When CuMoO4-III in P-1 is calculated with DFT (r2SCAN) (remark: not the ground state), the volume is 11.1 Å³ per atom. Measurements on it find a volume of 11.13 Å³/atom (diffraction).